PBE0@PBE predicts that Al3GaN4 in Pm-3m has a theoretical widest band gap in the vicinity of the Fermi level of 3.883 eV and a theoretical E_gap (HOMO-LUMO) of 3.883 eV. Measurements on Al3GaN4 (alloy, P63mc) find a band gap of 5.2 eV (film, doped, 295 K, photoluminescence).
PBE+D3(BJ) gives a neutral Se-on-Mo antisite in TaMoSe₄ in P6̄m2 (24-atom cell, from the pure elements) a formation enthalpy of 4.5 eV.
PET-OMat-S (machine-learned potential) predicts that an As dopant on a Si site in ε-iron monosilicide (1 in 16) has a ΔE_sub of 1.2 eV.
PBE0@PBE predicts that Ga₂AlNP₂(010) in Cm (3.7 Å film) has an ionization energy of 6.8 eV.
rev-vdW-DF2 gives a neutral Se-site vacancy (next to 3 Bi and 3 Ge) in GeBiSbSe₄ in R3m (28-atom cell, from the pure elements) a formation enthalpy of 1.7 eV.
DFT (PBE) predicts that a slab model of the (111) surface of cobalt disilicide (about 9 Å thick, with Fe for the outermost Si) has a workfunction of 4.0 eV.
DFT (PBEsol) gives AlB₃N₃P(010) in Cm (7.0 Å film) a surface energy of 1.2 J m-2.
DFT (PBEsol) predicts that CsCl-type MgAu has a formation energy per atom of -0.6 eV/atom.
DFT (PBEsol) predicts that copper(I) oxide(111) in Pn3̄m (9.8 Å film) has an average nearest-neighbor distance of 1.840 Å, a film thickness (nucleus to nucleus) of 8.724 Å and a minimum nearest-neighbour distance of 1.818 Å.
DFT (PBEsol) gives a neutral O interstitial in InCuGa2O4 in P-6m2 (32-atom cell, from the pure elements) a formation enthalpy of -0.6 eV.
r2SCAN meta-GGA gives an In dopant on an Al site in A15 triniobium aluminide in Pm3̄n (1 in 8) a mean density of states in a window of roughly ±0.4 eV centred on EF of 1.176 states/eV per atom.
PET-OMAD-S (machine-learned potential) predicts that a neutral C vacancy (next to 3 Nb and 3 Ta) in TaNb2WC2 in P3m1 (24-atom cell, from the pure elements) has a formation enthalpy of 2.6 eV.
DFT (PBEsol) gives ZrTiN in Cmmm a mean density of states in a window of roughly ±0.4 eV centred on EF of 0.549 states/eV per atom.
DFT-LDA predicts that NbS2Br2 in P-1 has a theoretical Eg^dir of 1.542 eV.
DFT (PBE) gives the (110) surface of TiGeSi in F222 (4.3 Å film) a workfunction of 3.8 eV.
r2SCAN+D3(BJ) gives a nanosheet of skippenite (Bi₂Se₂Te) in R3̄m (1 layer) an E_vac − E_CBM of 4.7 eV.